{"compound": "BiO₂", "space_group": "#15", "system": "start: r²SCAN", "method": "G0W0 from r2SCAN", "lowest direct r2SCAN+G0W0 bandgap [eV]": 2.62, "offset of the smallest direct gap above the band gap in G0W0 starting from r2SCAN [eV]": 0.09, "lab value": "optical gap = 2.0 eV (monoclinic, powder, UV-Vis diffuse reflectance)"}
{"compound": "CaMg2N2", "space_group": "P-3m1", "system": "start: r²SCAN", "method": "G0W0 from r2SCAN", "lowest direct r2SCAN+G0W0 bandgap [eV]": 3.81, "offset of the smallest direct gap above the band gap in G0W0 starting from r2SCAN [eV]": 0.00, "lab value": "band gap = 3.25 eV (powder, optical reflectance)"}